Task: estimate the r2SCAN+rVV10 result for Ca<sub>2</sub>Bi<sub>12</sub>Se<sub>21</sub> (R-3).
Answer: bulk modulus 36 GPa

Q: What does DFT (r2SCAN) give for TmPt<sub>4</sub>In (F-43m)?
A: The bulk modulus is 184 GPa.

Task: estimate the r2SCAN+rVV10 result for PS (P21/c).
Answer: bulk modulus 14 GPa

Q: What does DFT (r2SCAN) give for double perovskite Ba<sub>2</sub>MgMoO<sub>6</sub>?
A: The bulk modulus is 134 GPa.

Task: estimate the r2SCAN+rVV10 result for LiIn<sub>2</sub>AsSe<sub>2</sub> (I-4m2).
Answer: bulk modulus 42 GPa

Task: estimate the DFT (r2SCAN) result for Na<sub>6</sub>LiAl<sub>3</sub>Ge<sub>2</sub>O<sub>12</sub> (Pc).
Answer: bulk modulus 73 GPa

Q: What does DFT (r2SCAN) give for TlBaBiTeO<sub>6</sub> (P4/nmm)?
A: The bulk modulus is 122 GPa.

Q: What does DFT (r2SCAN) give for MnNiSi (Pnma)?
A: The bulk modulus is 157 GPa.

Q: What does r2SCAN+rVV10 give for Al<sub>5</sub>As<sub>3</sub>S<sub>3</sub> (Pmc2<sub>1</sub>)?
A: The bulk modulus is 52 GPa.

Task: estimate the DFT (PBEsol) result for CsTi<sub>4</sub>W<sub>6</sub>In<sub>4</sub> (P4/mmm).
Answer: bulk modulus 63 GPa

Q: What does DFT (r2SCAN) give for La3VO7 (P63)?
A: The bulk modulus is 109 GPa.

Q: What does DFT (r2SCAN) give for Sc2SiSe (Cmcm)?
A: The bulk modulus is 93 GPa.

Task: estimate the DFT (PBEsol) result for TaV<sub>2</sub>In<sub>2</sub>C<sub>2</sub> (P-3m1).
Answer: bulk modulus 161 GPa

Q: What does DFT (r2SCAN) give for Rh2In3Sb (I-4m2)?
A: The bulk modulus is 102 GPa.

Task: estimate the r2SCAN+rVV10 result for NaAgNi<sub>2</sub>V<sub>2</sub>O<sub>8</sub> (P2<sub>1</sub>/m).
Answer: bulk modulus 119 GPa

Q: What does DFT (r2SCAN) give for NaY3GeS3 (I4132)?
A: The bulk modulus is 66 GPa.

Q: What does r2SCAN+rVV10 give for In<sub>2</sub>GaAl<sub>9</sub>Sb<sub>12</sub> (Pm)?
A: The bulk modulus is 55 GPa.

Q: What does DFT (PBEsol) give for YGe (Pnma)?
A: The bulk modulus is 88 GPa.

Experiment gives ZrO2 (phase not stated) a bulk modulus of 212 GPa.
Q: What does DFT (r2SCAN) give for polar orthorhombic ZrO<sub>2</sub>?
A: The bulk modulus is 206 GPa.

Task: estimate the DFT (r2SCAN) result for Ca<sub>3</sub>CdO<sub>4</sub> (Cmmm).
Answer: bulk modulus 123 GPa

Task: estimate the r2SCAN+rVV10 result for SbO(AsO4) (P212121).
Answer: bulk modulus 66 GPa

Q: What does r2SCAN+D4 give for Bi<sub>6</sub>Te<sub>2</sub>S (P-3m1)?
A: The bulk modulus is 32 GPa.

Q: What does r2SCAN+rVV10 give for chalcopyrite MgSiAs<sub>2</sub>?
A: The bulk modulus is 67 GPa.

Task: estimate the r2SCAN+U result for Ni<sub>8</sub>CrGe<sub>7</sub>Te<sub>8</sub>O<sub>48</sub> (C2).
Answer: bulk modulus 159 GPa

Q: What does DFT (r2SCAN) give for CdSnSe<sub>2</sub> (Pnma)?
A: The bulk modulus is 28 GPa.

When MnN (I4/mmm) is measured, the bulk modulus is 173 GPa (powder, X-ray diffraction in a diamond anvil cell).
Q: What does DFT (r2SCAN) give for MnN (P4/mmm)?
A: The bulk modulus is 187 GPa.

Task: estimate the DFT (PBEsol) result for GeTa<sub>2</sub>O<sub>6</sub> (C2/c).
Answer: bulk modulus 127 GPa

Q: What does DFT (r2SCAN) give for SrZn2F6 (P-31m)?
A: The bulk modulus is 75 GPa.

Task: estimate the DFT (r2SCAN) result for FeAu<sub>6</sub>HgBi<sub>4</sub>Sb<sub>12</sub> (R-3).
Answer: bulk modulus 71 GPa

Task: estimate the r2SCAN+rVV10 result for CuAlSiTe4 (Pc).
Answer: bulk modulus 39 GPa

Q: What does DFT (r2SCAN) give for Al<sub>3</sub>V<sub>3</sub>O<sub>8</sub> (R3m)?
A: The bulk modulus is 218 GPa.

Task: estimate the r2SCAN+D4 result for GaTe3 (P-3m1).
Answer: bulk modulus 29 GPa